First-principles data

Formula & Symmetry & Case & Theory & Remark & Result & experiment \\
\hline
AgI (silver monoiodide) & I4/mmm, no. 139 & Te$_{\mathrm{I}}$, under -0.8% of biaxial strain in the (001) plane, 1 in 16 & GGA-PBEsol & - & calculated E$_{LUMO}$ − E$_{HOMO}$ 0.000 eV & - \\
ordered In$_{0.5}$Ga$_{0.5}$S$_{0.5}$Se$_{0.5}$ & R3m, no. 160 & 2D form, 3 layers & optB86b-vdW & doubtful & ionization potential 5.05 eV & - \\
ZrTi$_{2}$N$_{3}$ & Immm, no. 71 & (010) slab, 8.8 Å film & GGA-PBE & - & average distance from each atom to its closest neighbor 2.096 Å; slab thickness between the outermost nuclei 6.643 Å; minimum distance between any two atoms 2.023 Å & - \\
BaSnS$_{2}$ & - & (010)-oriented slab, about 12 Å thick, with Pb for the outermost Ba & HSE06@PBE & - & calculated E$_{g}$ (direct) 2.458 eV & - \\
ordered Sn$_{0.5}$Si$_{0.5}$ & Imm2, no. 44 & - & GGA-PBEsol & doubtful: it includes the strain energy of another functional's geometry & mixing energy relative to Si and Sn in the I4/mmm structure 102.0 meV per atom & - \\
Al$_{6}$As$_{4}$SbP & Cm, no. 8 & - & GGA-PBE & - & formation energy from the elements -0.44 eV/atom & - \\
TiVO3 & R3c & - & DFT-LDA & - & unit-cell parameter a 4.889 Å; unit cell dimension c 13.92 Å & - \\
LaLuCO & R3m, no. 160 & neutral V$_{\mathrm{C}}$, 28-atom cell, from the pure elements & GGA-PBEsol & - & ΔE$_{f}$ -0.16 eV & - \\
alpha-cristobalite SiO2 & P41212 & (001) surface, 10.3 Å film & HSE06@PBE & - & ionization potential 9.29 eV & SiO2 (amorphous): ionisation energy 9.4 eV \\
coloradoite (mercury(II) telluride) & - & - & SevenNet-l3i5 (machine-learned potential) & - & compression modulus 33 GPa & bulk modulus 42.3 GPa \\
MoP$_{4}$ (molybdenum tetraphosphide) & C2/c, no. 15 & - & GGA-PBEsol & - & minimum distance between any two atoms 2.194 Å & - \\
SbIn2As3 & P-6m2 & neutral Sb vacancy, 24-atom cell & DFT-LDA & - & avg. 1NN radial relaxation around the defect (+ outward, − inward) 0.020 Å; maximum change in position of a host atom 0.158 Å & - \\
thortveitite-type YPS & - & (110) slab, 16.1 Å film & DFT-LDA & - & EA 2.52 eV & - \\
GaAlNP & Pmm2, no. 25 & Sn$_{\mathrm{Ga}}$, 1 in 8 & GGA-PBEsol & - & mean density of states in a window of roughly ±0.4 eV centred on E$_{F}$ 0.072 states/eV per atom & - \\
CuYOS & R3m & (11-20) surface, 7.6 Å film & WC & doubtful: it includes the strain energy of another functional's geometry & γ$_{surf}$ 0.99 J/m2 & - \\
TaWMoN$_{3}$ & R3, no. 146 & - & revTPSS & - & mean density of states in a window of roughly ±0.4 eV centred on E$_{F}$ 0.485 states/eV per atom & - \\
Nb$_{6}$As$_{5}$P & C2, no. 5 & S$_{\mathrm{As}}$ (site 1 of 3), 1 in 15 & GGA-PBEsol & - & substitutional energy -0.83 eV & - \\
HfP & Fm-3m & (001) surface, 13.1 Å film & GGA-PBE & - & work function Φ 3.72 eV & - \\
Rb2PtS2 & Immm & (100) surface, 7.4 Å film & GGA-PBE & - & work function Φ 2.90 eV & - \\
LaLuO$_{3}$ (lanthanum lutetium oxide) & P3m1, no. 156 & (11$\bar{2}$0) slab, 3.8 Å film & HSE06@PBE & - & calculated band gap 4.44 eV & bulk LaLuO3 (perovskite, Pnma): optical gap 5.6 eV \\
Hf4ZrS10 & C2/m & sheet, 2 layers & DFT-LDA & - & ionization potential 6.39 eV & - \\
ordered InGa$_{0.5}$Al$_{0.5}$Se$_{0.5}$S$_{2.5}$ & P1, no. 1 & - & r²SCAN & - & calculated band gap 1.19 eV & - \\
Bi$_{3}$SbSeTe$_{5}$ & P1, no. 1 & Ti$_{\mathrm{Bi}}$ (next to 1 Se and 5 Te), 1 in 9 & PBE+D3(BJ) & doubtful & substitutional energy -0.81 eV & - \\
Al$_{2}$O$_{3}$ (aluminum(III) oxide) & P3$_{1}$21, no. 152 & (0001) slab, 8.3 Å film & r²SCAN & doubtful: it includes the strain energy of another functional's geometry & γ$_{surf}$ 1.60 J/m2 & Al2O3 (phase not stated): mean surface energy 0.905 J/m² (polycrystal) \\